Calculated properties

According to AM05, TaYO4 (P21, No. 4) (remark: doubtful: it includes the strain energy of another functional's geometry) has an enthalpy of formation of -3.16 eV atom⁻¹. In the lab, TaYO4 (M' monoclinic, P2/c) shows a formation enthalpy of -2067 kJ/mol, or -3.571 eV/atom (powder, 298 K, oxide melt solution calorimetry with literature oxide enthalpies). According to DFT (PBE), Pb3Si3N8 (R-3m, No. 166) has an enthalpy of formation of 0.44 eV atom⁻¹. According to DFT (PBE), Al4SnCuO8 (C2/m, No. 12) (remark: doubtful: it includes the strain energy of another functional's geometry) has an enthalpy of formation of -2.10 eV atom⁻¹. At the LAK level, NbW2CN2 (P3m1) (remark: doubtful: it includes the strain energy of another functional's geometry) shows an enthalpy of formation of -0.09 eV atom⁻¹. According to DFT (PBEsol), TiZr2HfSi8 (Amm2, No. 38) has an enthalpy of formation of -0.70 eV atom⁻¹. According to PET-OMat-S (machine-learned potential), Sn4Ag2HfCa (P4/mmm, No. 123) has an enthalpy of formation of -0.26 eV atom⁻¹. According to DFT (r2SCAN), LiAgSiO3 (Pmm2) (remark: doubtful: it includes the strain energy of another functional's geometry) has an enthalpy of formation of -2.01 eV atom⁻¹. At the DFT-LDA level, ZrGeSi2Se8 (I-4, No. 82) (remark: doubtful: it includes the strain energy of another functional's geometry) shows an enthalpy of formation of -0.43 eV atom⁻¹. At the DFT-LDA level, SbWAs3 (R-3c, No. 167) (remark: doubtful: it includes the strain energy of another functional's geometry) shows an enthalpy of formation of 0.25 eV atom⁻¹. According to DFT (PBEsol), CuBiTe2 (R-3m) has an enthalpy of formation of -0.06 eV atom⁻¹. As measured, CuBiTe2 (phase not stated) has a formation enthalpy of -61.3 kJ/mol (298 K, EMF). According to PET-MAD-S 1.6 (machine-learned potential), D022-Ga3Ti has an enthalpy of formation of -0.39 eV atom⁻¹. At the SevenNet-l3i5+D3(BJ) (machine-learned potential) level, BiSb3Te6 (R3m, No. 160) shows an enthalpy of formation of -0.17 eV atom⁻¹. At the DFT (PBEsol) level, NaH2P3O9 (P-1, No. 2) shows an enthalpy of formation of -2.00 eV atom⁻¹. According to DFT (PBE), Ni6FePt (Cmmm, No. 65) (remark: doubtful: it includes the strain energy of another functional's geometry) has an enthalpy of formation of -0.06 eV atom⁻¹. At the DFT (r2SCAN) level, Sr2BiTaO6 (P4/mmm) shows an enthalpy of formation of -2.54 eV atom⁻¹. At the MACE-MPA-0 (machine-learned potential) level, GaB5N5As (P3m1, No. 156) (remark: doubtful: it includes the strain energy of another functional's geometry) shows an enthalpy of formation of -0.36 eV atom⁻¹. According to r²SCAN+SOC, Hf3Ge2 (P63/mmc, No. 194) (remark: doubtful: it includes the strain energy of another functional's geometry) has an enthalpy of formation of -0.15 eV atom⁻¹. At the DFT-LDA level, GaBAsSb (R3m, No. 160) shows an enthalpy of formation of 0.23 eV atom⁻¹. At the PBEsol+D3(BJ) level, PbAg2Li (Fm-3m, No. 225) (remark: doubtful: it includes the strain energy of another functional's geometry) shows an enthalpy of formation of -0.07 eV atom⁻¹. According to DFT (PBE), Sc3AlN4 (Pm-3m) has an enthalpy of formation of -1.62 eV atom⁻¹. According to optB88-vdW, Pb2AlPd3Br2 (Imm2, No. 44) has an enthalpy of formation of -0.35 eV atom⁻¹. At the DFT (r2SCAN) level, PtAsCu6 (Fm-3m, No. 225) shows an enthalpy of formation of -0.04 eV atom⁻¹. According to PET-MAD-S 1.6 (machine-learned potential), Sn2CGe (Cm) has an enthalpy of formation of 0.61 eV atom⁻¹. At the DFT (r2SCAN) level, SnO (Pmn21, No. 31) (remark: doubtful: it includes the strain energy of another functional's geometry) shows an enthalpy of formation of -1.28 eV atom⁻¹. Measurements on SnO (tetragonal, P4/nmm) find a formation enthalpy of -286 kJ/mol.